ZrMnSrN3 (space group P2_1/m, no. 11) was studied in MACE-MPA-0 (machine-learned potential), where its lowest optical phonon at the zone centre (negative if imaginary) equals 87.16 cm⁻¹.

A (11-20) slab of ZnKP (thickness ~8 Å, Rb replacing the outermost K atoms) was studied in DFT (LDA), where its ionization energy equals 3.50 eV.

Al3InAs3Sb (11-20) (space group P3m1, no. 156) (8.3 Å thick) was studied in GAM, where its ionization energy equals 4.97 eV.

Neutral antisite silicon on the palladium sublattice (Si_Pd) in Pd6Ba2SiP (space group R-3m, no. 166) (30-atom simulation cell, with respect to the elemental phases) was studied in r2SCAN-L (remark: doubtful: it includes the strain energy of another functional's geometry), where its formation energy equals 1.12 eV.

Within DFT-r2SCAN, Na2ZnO2 (space group P21/c) is found to have a lattice constant a of 7.700 Å, a lattice constant b of 5.950 Å and a lattice constant c of 5.670 Å.

Al3CuNiCo (space group P4mm, no. 99) was studied in DFT-HSE06, where its magnetic moment equals 0.15 μB per atom.

A neutral vacancy on the niobium sublattice (V_Nb) in NbS2F2 (space group P-1, no. 2) (30 atoms per supercell) was studied in HSE06+D3(BJ), where its computed gap between filled and empty levels equals 1.161 eV, its net spin moment of the cell equals 1 μB and its largest spin moment on one atom equals 0.318 μB.

Within DFT-r2SCAN, nitrogen replacing oxygen (N_O) (next to 1 Fe and 1 Mn) in FeMnSr3O7 (space group I4mm, no. 107) (site fraction 1/28) is found to have a substitution energy of 4.58 eV.

Ba2SrGa (space group P4/mmm) was studied in DFT-PBEsol, where its elastic constant C13 equals 9.51 GPa, its elastic constant C33 equals 20.72 GPa, its elastic constant C44 equals 11.65 GPa, its Poisson's ratio (Hill average) equals 0.213, its longitudinal speed of sound in a polycrystal equals 2.717 km/s and its transverse speed of sound in a polycrystal equals 1.641 km/s.

Within DFT-HSE06, bromine replacing tellurium (Br_Te) (site 3 of 4) in GeBi4Te7 (space group P-3m1, no. 164) (site fraction 1/21) is found to have a computed widest gap near the Fermi level of 0.721 eV and a computed gap between filled and empty levels of 0.000 eV. Experimentally, undoped GeBi4Te7 (P-3m1) has a band gap of 0.21 eV (powder, temperature dependence of resistivity in the intrinsic region).

A 2D sheet of NiTa2S4 (space group P-3m1, no. 164) (2-layer stack) was studied in r2SCAN+rVV10 (remark: doubtful: differences from other cells or methods may come from unequal k-meshes, smearings or other settings), where its magnetic moment equals 0.18 μB per atom.

Within DFT-PBEsol, silicon replacing germanium (Si_Ge) in La4GeAs2 (space group I-42d, no. 122) (site fraction 1/4) is found to have a density of states within about 0.4 eV of the Fermi level of 0.782 states/eV per atom.

Phosphorus replacing nitrogen (P_N) in MoTiCN (space group P6_3mc, no. 186) (site fraction 1/8) was studied in PBEsol+DMFT, where its largest lasting moment of a d shell in the paramagnet equals 0.247 μB and its largest instantaneous moment of a d shell equals 1.736 μB.

Ca2Zn2SO3 (space group Pmm2) was studied in MACE-MPA-0 (machine-learned potential), where its highest zone-centre vibration of the computed cell equals 457.7 cm⁻¹.

Within HISS, a neutral Se vacancy (site 3 of 3) in a sheet of HfSnSSe3 (24-atom cell) is found to have a computed widest gap near the Fermi level of 1.410 eV and a computed gap between filled and empty levels of 1.410 eV.

Ta2ScLaO8 (space group P2, no. 3) was studied in DFT-HSE06, where its computed band gap equals 5.61 eV.

Neutral antisite platinum on the aluminum sublattice (Pt_Al) (next to 6 Al, 6 Ni and 2 Pt) in Al6Ni5Pt (space group Pmmm, no. 47) (24-atom simulation cell, with respect to the elemental phases) was studied in DFT-HSE06 (remark: doubtful: it includes the strain energy of another functional's geometry), where its formation energy equals 0.74 eV.

Au substituting for Pd (site 1 of 4) in Hf2Pd9Sn (space group P4/mmm) (1 in 18) was studied in DFT-PBEsol, where its substitution energy equals 0.75 eV.

Nickel replacing tantalum (Ni_Ta) in TaB2 (space group P-3m1, no. 164) (site fraction 1/18) was studied in DFT-r2SCAN, where its lattice constant a equals 3.088 Å, its lattice constant c equals 3.301 Å, its mean distance from the doped site to its 12 nearest neighbours equals 2.421 Å and its change in volume per atom equals -0.198 %.

Within DFT (LDA), BiInMg2 (001) (space group Pmmn, no. 59) (10.5 Å thick) (remark: doubtful) is found to have a density of states within about 0.2 eV of the Fermi level of 0.412 states/eV per atom.

A neutral Sb vacancy (site 2 of 2) in Sc4AsSb2Bi (space group P2/m) (32-atom cell) was studied in TM, where its density of states within about 0.4 eV of the Fermi level equals 0.290 states/eV per atom.

Within rev-vdW-DF2, beryllium replacing oxygen (Be_O) in O1-NiO2 (space group P-3m1, no. 164) (site fraction 1/18) is found to have a net spin moment of the cell of 1.999 μB and a largest spin moment on one atom of 0.553 μB.

Within GW (G0W0 from r2SCAN), the (010) surface of RbHS (space group P21/m) (15.1 Å film) (remark: doubtful) is found to have a computed band gap of 5.86 eV.

PdRuAs (110) (space group F-43m, no. 216) (6.1 Å thick) was studied in DFT-r2SCAN, where its surface energy equals 1.48 J/m².